formula & symmetry & case & observed & method & mean atomic volume [Å³ per atom] \\
\hline
rock-salt LaAs & Fm$\bar{3}$m, no. 225 & - & volume 28.72 Å³/atom (diffraction) & DFT (PBE) & 29.7 \\
zinc-blende SiGe & F$\bar{4}$3m, no. 216 & - & - & WC & 21.4 \\
C & Fd$\bar{3}$m, no. 227 & - & volume 5.67 Å³/atom (283 K, diffraction) & r²SCAN+D3(BJ) & 5.6 \\
Ge$_3$Si$_7$ & Cm, no. 8 & - & - & Tersoff (force field) & 20.8 \\
NbTaLiNaO$_6$ & C2, no. 5 & - & - & optB88-vdW & 13.1 \\
BiSb$_3$SeTe$_5$ & R3m, no. 160 & - & - & PBE+D3(BJ) & 31.0 \\
Cd2HgS2Se & P3m1 & - & - & PET-OMAD-S (machine-learned potential) & 26.0 \\
CuInGeS4 & I-4 & +1.2% biaxial strain in the (001) plane & - & DFT-LDA & 21.1 \\
alpha-PbCsI$_3$ & Pm$\bar{3}$m, no. 221 & 2 GPa & PbCsI3 (Pnma) at ambient pressure: volume 47.46 Å³/atom (295 K, diffraction) & PET-MAD-S 1.6+D3(BJ) (machine-learned potential) & 45.4 \\
HfTiSiGe & Pm & -3% biaxial strain in the (001) plane & - & DFT (PBEsol) & 15.7 \\
Mo$_2$Ti$_2$CN & I$\bar{4}$m2, no. 119 & -1.2% equibiaxial strain in (100) & - & PET-OMAD-S (machine-learned potential) & 12.1 \\
Au2CuInSn4 & P2/m & - & - & r2SCAN meta-GGA & 23.4 \\
TiW$_2$ZrSi$_4$ & Pmm2, no. 25 & 4 GPa & - & r2SCAN meta-GGA & 15.2 \\
Mg3Zn5O8 & P3m1 & P3m1 order with 25% unlike pairs & - & MACE-MPA-0+D3(BJ) (machine-learned potential) & 12.0 \\
InAuSSe & R3m, no. 160 & - & - & DFT (PBE) & 21.4 \\
chalcopyrite GaCuSe$_2$ & - & -1% uniaxial strain parallel to [001] & unstrained GaCuSe2 (I-42d): volume 21.76 Å³/atom (293 K, diffraction) & PET-OMAD-S+D3(BJ) (machine-learned potential) & 20.7 \\
GaAlO$_3$ & R3c, no. 161 & +1.2% equibiaxial strain in (0001) & - & DFT (PBE) & 9.7 \\
Co$_3$Fe$_5$ & C2/m, no. 12 & +2.4% equibiaxial strain in (001) & - & MEAM (force field) & 11.8 \\
AlGa$_2$N$_3$ & P3m1, no. 156 & -1.5% equibiaxial strain in (0001) & - & MACE-MPA-0 (machine-learned potential) & 11.1 \\
cryolite-type Na3LuF6 & P21/c & - & - & r2SCAN meta-GGA & 13.6 \\
Mn2Nb4Si3Ge2 & Ibam & - & - & DFT (PBE) & 15.0 \\
RhAl & P3m1 & - & - & r2SCAN meta-GGA & 14.4 \\
Nb$_4$TaN$_5$ & P$\bar{6}$m2, no. 187 & +1.5% equibiaxial strain in (0001) & - & PET-OMat-S (machine-learned potential) & 11.3 \\
Mo$_2$W$_3$HfN$_6$ & C2/m, no. 12 & - & - & SevenNet-l3i5 (machine-learned potential) & 10.5 \\